Computed values

Within r2SCAN, tetragonal indium vanadate (space group I41/a) (remark: without LO-TO splitting) is found to have a highest phonon wavenumber at q = 0 (without LO–TO splitting) of 833 cm-1. Measurements on InVO4 (Cmcm) find a highest zone-centre phonon of 918 cm⁻¹ (Raman).
tetragonal TaPtNi2 (space group I4/mmm) was studied in HSE06 (remark: without LO-TO splitting), where its highest phonon wavenumber at q = 0 (without LO–TO splitting) equals 225 cm-1.